First-principles data

| Compound | Symmetry | System | experimental value | Theory | Remark | Result |
|---|---|---|---|---|---|---|
| Cs1 Re1 Se3 W2 | P2_1/m | - | - | GGA-PBE | - | heat of formation -0.46 eV atom⁻¹ |
| B1 Ir1 Nb1 | Pnma | - | - | GGA-PBE | - | V/N 12.7 A^3/atom |
| half-Heusler ScNiBi | - | - | - | r²SCAN+rVV10 | - | V/N 19.7 A^3/atom |
| Bi1 Cs1 Zn1 | P6_3/mmc | - | - | r²SCAN+rVV10 | - | calculated density 5.91 g/cc; atomization energy per atom 2.05 eV atom⁻¹; DOS(E_F) 0.017 per eV per atom |
| K1 O2 Rb1 | Pmmn | - | - | r²SCAN | the crystal is unstable | decomposition energy per O2 released 2.37 eV per molecule |
| Li1 O6 Ru1 W1 | P-42_1m | transition: Néel | - | PBE force theorem, Monte Carlo | - | Néel temperature T_N from force-theorem exchange parameters 87 K |
| Cd1 Os1 Sc2 | Fm-3m | - | - | r²SCAN | - | heat of formation -0.38 eV atom⁻¹ |
| orthorhombic WB | - | - | WB (I41/amd): volume 10.27 Å³/atom (diffraction) | r²SCAN | - | V/N 10.3 A^3/atom |
| Ba3 O26 Si4 Ta6 | P-62m | - | - | r²SCAN | - | magnetic moment per atom 0.00 μ_B/atom |
| Co2 N1 Ni1 Pd1 | P4/mmm | - | - | GGA-PBE | - | maximum magnetic moment on an individual atom 1.53 μ_B; J_s 0.88 T; magnitude of the spin polarization at the Fermi level 76 %; magnetic energy difference ΔE = E_other − E_FM (lowest-energy other order) 40 meV per magnetic atom |
| RbRuBr6 | R-3m | - | - | r²SCAN+rVV10 | - | energy above the convex hull of competing phases 43 meV per atom |
| Ba6V2W2O17 | R-3m | - | - | HSE | - | calculated band-gap energy 4.89 eV |
| La1 Mn2 Ni1 O6 | Immm | - | - | r²SCAN | - | magnetic moment per atom 0.00 μ_B/atom |
| Fe1 O3 V1 | R32 | - | Fe1 O3 V1 (phase not stated): saturation moment per atom 0.03 μB (4.2 K, at 11 kG, weak net moment, vibrating coil magnetometer) | r²SCAN+U | - | magnetic moment per atom 0.60 μ_B/atom |
| N1 O2 Tl1 | P2_1 | - | - | GGA-PBEsol | - | calculated minimum vertical gap between the valence and conduction bands 1.95 eV |
| Au1 Na1 Te1 | R-3c | - | - | r²SCAN+rVV10 | - | calculated density 6.75 g/cc; energy above the convex hull of competing phases 75 meV per atom; atomization energy per atom 2.99 eV atom⁻¹ |
| Cu1 Ge1 Mg1 | Pnma | - | - | r²SCAN | - | V/N 16.0 A^3/atom |
| Ge1 Se3 Th1 Y2 | Cc | - | - | r²SCAN+rVV10 | - | shear modulus of elasticity 43 GPa; Young's modulus 108 GPa |
| K2MoO4 | I41/a | - | - | r²SCAN | - | calculated band-gap energy 5.00 eV |
| Gd2Zr2O7 pyrochlore | - | - | - | r²SCAN | - | V/N 13.4 A^3/atom |
| Br1 La1 S1 | P2_1/c | - | Br1 La1 S1 (CeSI type, orthorhombic, Pbca): density 4.72 g/cm³ (X-ray density) | GGA-PBE | - | calculated density 4.55 g/cc; energy above the convex hull of competing phases -23 meV per atom; atomization energy per atom 5.05 eV atom⁻¹ |
| As1 Co1 Fe1 Mn1 | I4_1/amd | - | - | r²SCAN | - | calculated density 7.44 g/cc; energy above the convex hull of competing phases 164 meV per atom; atomization energy per atom 4.04 eV atom⁻¹; DOS(E_F) 0.47 per eV per atom |
| Ca2 Ge1 Zn1 | P2_1/m | - | - | BEEF-vdW | - | magnetic moment per atom 0.00 μ_B/atom |
| Br1 Zr1 | C2/m | - | - | GGA-PBE | - | calculated density 5.38 g/cc; energy above the convex hull of competing phases 169 meV per atom; atomization energy per atom 4.63 eV atom⁻¹; DOS(E_F) 0.55 per eV per atom |
| chalcopyrite AgAlS2 | - | - | - | G0W0 from r²SCAN, before the exciton | - | calculated G0W0 band gap without excitonic effects 3.49 eV |
| MnP-type PdSn | - | - | - | r²SCAN | - | shear modulus of elasticity 40 GPa |
| Se2 W1 | P-6m2 | - | Se2 W1 (P63/mmc): smallest direct gap 1.62 eV (spectroscopic ellipsometry) | evGW0 from PBE | - | lowest direct quasiparticle bandgap at the evGW₀ level 2.08 eV |
| α-Cu(IO3)2 | - | - | density 5.275 g/cm³ (α, monoclinic) | r²SCAN+D4 | - | calculated density 5.34 g/cc; energy above the convex hull of competing phases -50 meV per atom |
| Ag1 Cl4 K1 | I4/mcm | - | - | GGA-PBE | - | calculated density 2.57 g/cc; energy above the convex hull of competing phases 22 meV per atom; atomization energy per atom 2.41 eV atom⁻¹ |
| B1 Eu1 O3 | P2_1 | - | - | r²SCAN | - | maximum magnetic moment on an individual atom 5.99 μ_B; J_s 1.26 T; magnetic energy difference ΔE = E_other − E_FM (lowest-energy other order) 2 meV per magnetic atom |
| ScInS2 | R-3m | - | - | r²SCAN | - | calculated density 4.10 g/cc; energy above the convex hull of competing phases 49 meV per atom; atomization energy per atom 4.58 eV atom⁻¹ |
| double perovskite LiLa2NbO6 | - | - | - | GGA-PBE | - | heat of formation -3.05 eV atom⁻¹ |